Computed values

compound  space group  system  functional  remark  result  expt.
HfMo2CN2  #107  constrained to the HfNb2CN2 lattice  r²SCAN  -  DOS within ~0.2 eV of EF 0.446 states/eV per atom; orientationally averaged unscreened plasma frequency 5.328 eV; unscreened plasma energy in the basal plane 6.490 eV; c-axis Drude plasma frequency 0.964 eV; ρ0λ averaged over transport directions 10.17 10⁻¹⁶ Ω m²; product of resistivity and electron mean free path in the ab plane 6.885 10⁻¹⁶ Ω m²  -
Al2GaN3  #164  -  GGA-PBEsol  -  second-order elastic constant C33 617.9 GPa; second-order elastic constant C44 162.8 GPa; ν_VRH 0.196; polycrystalline P-wave velocity 9.821 km s⁻¹; isotropic aggregate VS 6.041 km s⁻¹; Debye temperature ΘD from the average sound velocity 966.4 K  -
ZrNbRu2  #225  -  HSE  -  DOS within ~0.2 eV of EF 0.536 states/eV per atom; average electron speed at the Fermi level 4.619 10⁵ m/s  -
Ga3AlPAs3  #25  -  revM06  -  calculated energy gap 3.19 eV  -
CaSbAsO6  #149  -  GGA-PBEsol  -  B0 113 GPa  -
zinc-blende CdTe  F-43m  at 3 GPa  GGA-PBEsol  -  VRH shear modulus G 12.68 GPa; isotropic Young's modulus in the Voigt–Reuss–Hill (VRH) scheme 35.35 GPa; second-order elastic constant C11 65.20 GPa; second-order elastic constant C12 50.66 GPa; second-order elastic constant C44 18.40 GPa  CdTe (F-43m) at ambient pressure: shear modulus 14 GPa (polycrystal, 298 K); CdTe (cubic, F-43m) at ambient pressure: C11 53.5 GPa, C44 19.9 GPa (single crystal); CdTe (zincblende, F-43m) at ambient pressure: Young's modulus 37 GPa, C12 36.81 GPa (298 K)
wurtzite mercury sulfide  -  -  PET-OMAD-S+D3(BJ) (machine-learned potential)  -  cell volume per atom 24.6 Å³ per atom  HgS (F-43m): volume 25.05 Å³/atom (diffraction)
AgMnO2  #13  -  GGA-PBEsol  -  enthalpy of formation -1.16 eV/atom  -
NbCdGa2  P4/mmm  on the lattice of HfCdGa2  HSE  -  DOS within ~0.2 eV of EF 0.463 states/eV per atom; average electron speed at the Fermi level 5.477 10⁵ m/s  -
BeCd2Te3  #156  (0001) biaxial strain, ε = -1.2%  GGA-PBEsol  -  energy relative to the unstrained structure 2.055 meV/atom; mean in-plane stress σ∥ (positive = tensile) -0.927 GPa  -
B1 indium nitride  -  -  rev-vdW-DF2  -  DOS within ~0.4 eV of EF 0.190 states/eV per atom  -
HfNb4  #166  constrained to the TiNb4 lattice  BLYP  -  calculated energy gap 0.00 eV  -
ilmenite nickel titanate  #148  -1.5% [0001] uniaxial strain, lateral dimensions fixed  HSE  not the ground state  ⟨dNN⟩ 1.891 angstrom; shortest Ti–neighbor distance in the first coordination shell 1.855 angstrom; maximum first-shell Ti–neighbour separation r_max 2.079 angstrom  -
Sr2CN2Cl2  #12  -  HSE06+BSE  -  ground-state direct-exciton binding energy 1.472 eV; photon energy of the first optically allowed exciton resonance 5.177 eV; index of refraction at 589 nm (excitons included) 1.887  -
Zr2PdAuCu2In2  #115  -  r²SCAN  -  cell volume per atom 17.5 Å³ per atom  -
As4S5  P21/m  -  HSE06+D3(BJ)  -  enthalpy of formation -0.22 eV/atom  -
Mg2Ir2P  #127  -  HSEsol  -  DOS within ~0.2 eV of EF 0.344 states/eV per atom  -
dipotassium disulfide (KS)  #187  -  HSE  -  volumetric mass density 1.895 g/cm^3; ⟨dNN⟩ 2.689 angstrom; cell parameter a 5.040 angstrom; cell length c 5.669 angstrom; average distance from the K site to its 6 nearest neighbors 3.252 angstrom  KS (Na2O2 type, P-62m): density 1.89 g/cm³ (sample heated to 320 C under N2)
CoSr2I6  #12  -  rVV10  -  magnetic moment per atom 0.33 μB per atom  -
Ga2Al2P3Sb  #35  -  HSE  -  calculated energy gap 1.19 eV  -
Rh2Cu3  #166  -  HSE  -  cell volume per atom 12.7 Å³ per atom  -
Hf3Si2  P4/mbm  +1% biaxial strain in the (001) plane  PET-OMat-S (machine-learned potential)  without LO-TO splitting  highest Γ-point phonon frequency 388 cm⁻¹  -
BaMnSnSb  #63  -  r²SCAN  -  enthalpy of formation -0.58 eV/atom  -
ZrTiSe2S4  #6  -  r²SCAN+D3(BJ)  -  average electron effective mass 0.98 m_e  -
Pt2Cu5Ni  #139  +2% (100) biaxial strain, out-of-plane dimension fixed  EAM (force field)  without LO-TO splitting  highest Γ-point phonon frequency 266 cm⁻¹  -
VB3  #12  -  r²SCAN  -  cell volume per atom 7.7 Å³ per atom  -
TiPtCuAl  #216  -  MS-B86bl  -  cell volume per atom 14.3 Å³ per atom  -
gallium antimonide (GaSb)  -  +3.6% shear deformation between [001] and [110]  PET-OMAD-S (machine-learned potential)  -  lattice thermal conductivity at 300 K, averaged over x, y and z 26.03 W m-1 K-1; Tr(κL)/3 at 300 K with zero isotopic mass variance 26.62 W m-1 K-1  unstrained GaSb (F-43m): thermal conductivity 40 W/(m K) (300 K)
Ti6IrBi  #200  (001) biaxial strain, ε = +1.5%  vdW-DF  -  DOS within ~0.2 eV of EF 1.162 states/eV per atom  -
RhAg4  #87  ε_[001] = -1.2%, uniaxial  r²SCAN+rVV10  -  DOS within ~0.2 eV of EF 0.424 states/eV per atom  -
Sc4Si3GeO14  #6  -  r²SCAN  doubtful  average electron effective mass 7.54 m_e  -
barium aluminum niobate (Ba2AlNbO6)  #225  -  TASK  doubtful  directionally averaged hole effective mass (harmonic mean) 1.276 m_e  -